Mn2Co3In in Cmmm, on the lattice of Mn2Co3Al by DFT-PBEsol → avg. NN distance rNN 2.367 angstrom, average In-site bond length (14 nearest neighbors) 2.625 angstrom
Pt7Ge in Fm-3m by DFT (r2SCAN) → cell volume per atom 15 Å^3/atom
lithium niobate-type magnesium metatitanate, -2% biaxial strain in the (0001) plane by hybrid DFT (HSE06) → cell volume per atom 10 Å^3/atom [measured: unstrained MgTiO3 (R-3): volume 10.25 Å³/atom (diffraction)]
W5Ge3 in I4/mcm by DFT (r2SCAN) → cell volume per atom 15 Å^3/atom
Ga5Al3TeSe7 in P3m1, -0.75% biaxial strain in the (0001) plane by rev-vdW-DF2 → cell volume per atom 25 Å^3/atom
TiNiPt2AlGa in Pmm2, Pmm2 order with 0% unlike pairs by r2SCAN+rVV10 → theoretical energy band gap 0.0 eV
S in C2/c, -0.75% biaxial strain in the (100) plane by HSE06+D3 → a-axis lattice constant 12.92 angstrom, unit-cell edge length b 10.45 angstrom, length of lattice vector c 8.646 angstrom, density ρ 1.913 g/cm³, avg. NN distance rNN 2.027 angstrom, shortest S–X distance (X in the first shell) 2.020 angstrom [measured: unstrained S (Fddd): density 2 g/cm³ (293 K)]
Sr4PbSe5 in I4/mmm by SevenNet-l3i5 (machine-learned potential) → cell volume per atom 31 Å^3/atom